| Compound | Space group | Case | measured | Method | Remark | Result |
|---|---|---|---|---|---|---|
| W3ReS4Se4 | P3m1, no. 156 | at 4 GPa | - | PBE+D3(BJ) | - | electronic density of states near the Fermi level (within about 0.4 eV) 0.227 states/eV per atom |
| Hf2Zr3In | P-6m2, no. 187 | - | - | GGA-PBE | - | electronic density of states near the Fermi level (within about 0.2 eV) 0.865 states/eV per atom |
| CsSbF6 | R-3, no. 148 | - | - | GGA-PBE | without LO-TO splitting | highest Γ-point phonon frequency 593 cm^-1 |
| vacancy-ordered double perovskite Cs2SnBr6 | - | - | - | PET-OMAD-S (machine-learned potential) | - | V/N 35.0 Å3/atom |
| HgZnSTe | P3m1, no. 156 | +1.5% biaxial strain in the (0001) plane | - | r²SCAN | - | ΔE vs. the undeformed cell 3.624 meV per atom; mean in-plane stress (negative in compression) 1.447 GPa |
| ferroelectric LiTaO3 | R3c | - | volume = 10.57 Å³/atom (293 K, diffraction) | GGA-PBE | - | V/N 10.8 Å3/atom |
| Rb4PtPdC4 | P-3m1, no. 164 | -3% biaxial strain in the (0001) plane | - | GGA-PBEsol | - | lowest optical-branch frequency at the BZ center (negative for an imaginary mode) 41.39 cm^-1 |
| WTaSi2 | P-6m2, no. 187 | - | - | GGA-PBEsol | - | electronic density of states near the Fermi level (within about 0.2 eV) 0.468 states/eV per atom; average electron speed at the Fermi level 4.779 10⁵ m/s |
| SnSi3 | P-4m2, no. 115 | - | - | AM05 | - | calculated lowest direct band-gap energy E_dir 0.483 eV |
| InP | I4/mcm | - | InP (F-43m): volume = 25.27 Å³/atom (diffraction) | MACE-MPA-0 (machine-learned potential) | - | V/N 21.4 Å3/atom |
| Mg3ZnO4 | C2/m, no. 12 | -2.4% biaxial strain in the (001) plane | - | GGA-PBEsol | - | electron effective mass m* 0.33 mₑ |
| CuInTe2 | I-42d, no. 122 | - | volume = 29.33 Å³/atom (diffraction) | PET-MAD-S 1.6 (machine-learned potential) | - | V/N 30.3 Å3/atom |
| RuNiSi3 | I4mm | - | - | GGA-PBE | - | ρ 6.393 g/cm3; average nearest-neighbor distance 2.382 Å; cell length a 3.160 Å; c-axis lattice parameter 12.70 Å; Si-site bond distance averaged over the first neighbor shell 2.687 Å |
| Cs4MgAs2Cl12 | R-3m, no. 166 | +1% biaxial strain in the (10-10) plane, other dimensions held | - | PBE+D3(BJ) | doubtful | electron effective mass m* 0.56 mₑ |
| A15 Nb3Al | Pm-3n, no. 223 | - | - | r²SCAN | - | V/N 17.4 Å3/atom |
| HfZrS4 | P-4m2 | - | - | GGA-PBEsol | - | calculated lowest direct band-gap energy E_dir 0.741 eV |
| PbMgSSe | P3m1, no. 156 | - | - | LDA | doubtful: it includes the strain energy of another functional's geometry | heat of formation -0.80 eV/atom |
| Al2B2N3P | Amm2, no. 38 | - | - | PET-OMAD-S (machine-learned potential) | - | heat of formation -0.52 eV/atom |
| NaNbSe2 | P6_3/mmc, no. 194 | -1.2% biaxial strain in the (0001) plane | - | GGA-PBEsol | - | electron effective mass m* 0.47 mₑ |
| Mo2S3Se | - | 2D form, +1% biaxial strain in its plane | - | vdW-DF-cx | - | calculated bandgap 1.62 eV |
| TiW3 | P2/m, no. 10 | - | - | GGA-PBE | - | electronic density of states near the Fermi level (within about 0.2 eV) 0.919 states/eV per atom; average electron speed at the Fermi level 3.943 10⁵ m/s |
| In | Cmce | - | In (distorted fcc, I4/mmm): density = 7.3 g/cm³ | GGA-PBEsol | doubtful | ρ 6.729 g/cm3 |
| GaAl3O6 | Pm, no. 6 | +1.6% biaxial strain in the (001) plane | GaAl3O6 (alloy, R-3c): band gap = 7.88 eV (film, XPS energy-loss onset) | HSE06@PBE | - | calculated lowest direct band-gap energy E_dir 4.850 eV |
| anatase-type SnO2 | I41/amd | - | SnO2 (rutile, P42/mnm): electronic permittivity = 3.92 (low temperature) | GGA-PBEsol | - | lowest optical-branch frequency at the BZ center (negative for an imaginary mode) 145.9 cm^-1; mean high-frequency relative permittivity 4.183 |